DFT results

Compound	Space group	Case	Method	Remark	Result	observed
trigonal B8Pb2Zr5	P-3m1	-	DFT-r2SCAN	-	cell volume per atom 13 Å³/atom	-
tetragonal O6OsPb2	P42/mnm	-	DFT-r2SCAN	-	cell volume per atom 15 Å³/atom	-
Lu3CuSiS7	P63	(11-22) surface	DFT-r2SCAN	perhaps lowered by a distortion	surface energy 0.7 J/m2	-
CsCdZn3Ga3Al2Te3Se9	P1	-	r2SCAN+rVV10	-	mass density 5.03 g/cm^3; formation energy ΔE_cp relative to the most competing phases 14 meV per atom; atomisation energy per atom 3.36 eV atom⁻¹	-
tetragonal divanadium pentoxide	P-4m2	-	r2SCAN+U	-	mass density 3.43 g/cm^3; formation energy ΔE_cp relative to the most competing phases 12 meV per atom	V2O5 (shcherbinaite, Pmmn): density = 3.36 g/cm³ (synthetic)
trigonal InNi3SbSn4 (0001) surface	P-3m1	slab: large	DFT-r2SCAN	-	r²SCAN ΔE_ads(H) 0.21 eV; r2SCAN-calculated adsorption energy E_ads for CO -0.82 eV; difference in adsorption energy (H minus CO) at the r2SCAN level 1.03 eV	-
orthorhombic manganic oxide	Pbca	-	r2SCAN+U	-	largest site-resolved magnetic moment 3.43 μB; μ_0M_s 1.76 T; energy by which FM order is favored over the best competing order 10 meV per magnetic atom	ordered moment = 3.5 μB (for Mn, 2 K, neutron powder diffraction)
Fe2P-type GePt2	-	no spin	DFT-r2SCAN	-	mass density 16.54 g/cm^3; DOS(E_F) 0.191 per eV per atom	-